DFT results

layered Li2MnO3; PBE+U; computed E_g: 2.7 eV; vs experiment: band gap 2.17 eV (powder, diffuse reflectance)
cubic TaNb3 in Fm-3m, #225, (001)-plane biaxial strain: +2%, cell clamped out of plane; GGA-PBEsol; computed E_g: 0.0 eV